Task: estimate the WC result for AgInSe2 (R-3m).
Answer: formation enthalpy -0.35 eV/atom
Experiment gives AgInSe2 (I-42d) a formation enthalpy of -241.8 kJ/mol.

Task: estimate the DFT-r2SCAN result for CrTi2HfC4 (Cm) (remark: doubtful: it includes the strain energy of another functional's geometry).
Answer: formation enthalpy -0.72 eV/atom

Task: estimate the DFT-PBEsol result for tetragonal Hf2Fe2Ir2AlGa (P-4m2) (2 + 2 superlattice).
Answer: formation enthalpy -0.70 eV/atom

Task: estimate the DFT-r2SCAN result for orthorhombic La2Pd2Ga4SiGe (Pmm2) (1 + 1 superlattice).
Answer: formation enthalpy -0.78 eV/atom

Task: estimate the SCAN+rVV10 result for fluorite-type PtAl2 (Fm-3m).
Answer: formation enthalpy -1.16 eV/atom
In experiments on it, the formation enthalpy is -252 kJ/mol (quoted from the de Boer and Pretorius compilations).

Q: What does DFT-HSE06 give for trigonal ScTiCuAl3 (P3m1) (1 + 1 superlattice) (remark: doubtful: it includes the strain energy of another functional's geometry)?
A: The formation enthalpy is -0.41 eV/atom.

Task: estimate the DFT-PBEsol result for LaAgIn3 (I4mm).
Answer: formation enthalpy -0.40 eV/atom

Q: What does DFT-HSE06 give for trigonal Au3CuIn (P3m1) (remark: doubtful: it includes the strain energy of another functional's geometry)?
A: The formation enthalpy is -0.03 eV/atom.

Task: estimate the rev-vdW-DF2 result for monoclinic Zr2Ti2TeSSe6 (Pm) (1 + 1 superlattice).
Answer: formation enthalpy -1.20 eV/atom

Q: What does r2SCAN-L give for CrB-type YGe (remark: doubtful: it includes the strain energy of another functional's geometry)?
A: The formation enthalpy is -0.92 eV/atom.

Task: estimate the MACE-MPA-0 (machine-learned potential) result for rhombohedral NbWB4 (R3m) (1 + 1 superlattice).
Answer: formation enthalpy -0.50 eV/atom

Task: estimate the DFT-PBEsol result for monoclinic Mg2Cd4AlGa (C2/m) (2 + 2 superlattice).
Answer: formation enthalpy -0.02 eV/atom